{"compound": "cubic Mo6AgPt", "space_group": "Pm-3", "method": "revPBE", "volume per atom [Å3/atom]": 16}
{"compound": "orthorhombic Ge2SnO4", "space_group": "Pbam", "method": "DFT (PBEsol)", "crystal density [g/cm³]": 5.386, "average distance from each atom to its closest neighbor [Å]": 1.995, "lattice parameter a [Å]": 7.213, "lattice constant b [Å]": 8.999, "lattice parameter c [Å]": 3.115, "⟨dNN⟩ (Ge site, 6-fold coordination) [Å]": 2.565}
{"compound": "rhombohedral PbSiAs2", "space_group": "R3m", "method": "PET-OMAD-S (machine-learned potential)", "remark": "doubtful: it includes the strain energy of another functional's geometry", "formation energy from the elements [eV per atom]": 0.1}
{"compound": "rutile stannic oxide", "space_group": "P42/mnm", "lab value": "band gap = 3.6 eV (300 K, optical)", "method": "PBEsol+D3", "calculated smallest direct gap [eV]": 0.400}
{"compound": "rhombohedral Ti5CN4", "space_group": "R-3m", "system": "+2% isotropic strain within the (0001) plane", "method": "RPBE", "DOS within ~0.2 eV of EF [states/eV per atom]": 0.391}
{"compound": "rhombohedral AsSbSe2Te", "space_group": "R3m", "method": "DFT (LDA)", "calculated smallest direct gap [eV]": 0.235}
{"compound": "hexagonal diamond Si", "space_group": "P63/mmc", "lab value": "band gap = 1.2 eV (4-layer polytype, optical transmission)", "method": "GW (G0W0 from PBE)", "calculated band gap [eV]": 0.9}
{"compound": "trigonal CuAgInSn", "space_group": "P3m1", "system": "+1% isotropic strain within the (10-10) plane", "method": "DFT (PBEsol)", "lattice parameter c [Å]": 5.307, "crystal density [g/cm³]": 8.034, "average distance from each atom to its closest neighbor [Å]": 2.610, "shortest Cu–neighbor distance in the first coordination shell [Å]": 2.578, "(10-10) out-of-plane strain [%]": -1.088}
{"compound": "tetragonal SrHfSb2Te2", "space_group": "P4mm", "system": "-2.25% isotropic strain within the (100) plane", "method": "PET-OMAD-S+D3(BJ) (machine-learned potential)", "remark": "without LO-TO splitting", "highest-frequency Γ mode without LO–TO splitting [cm^-1]": 176}
{"compound": "YMn2Si2", "space_group": "I4/mmm", "method": "PET-OMat-S (machine-learned potential)", "volume per atom [Å3/atom]": 16}
{"compound": "Ta", "space_group": "Fm-3m", "method": "PW91", "remark": "doubtful: it includes the strain energy of another functional's geometry", "energy per atom referenced to the P42/mnm structure [meV atom⁻¹]": 239.0}
{"compound": "wurtzite CdSe", "space_group": "P63mc", "method": "Stillinger-Weber (force field)", "remark": "without LO-TO splitting", "highest-frequency Γ mode without LO–TO splitting [cm^-1]": 260}